How well do first-principles methods describe Péligot's salt (KCrO3Cl)?

Density
- calculated, r2SCAN: 2.55 g/cm³
- experiment: 2.497 g/cm³ (312 K)
- experiment: 2.5 g/cm³

Volume
- calculated, r2SCAN: 18.95 Å³/atom
- experiment: 19.11 Å³/atom (293 K, diffraction)
- experiment: 18.98 Å³/atom (diffraction)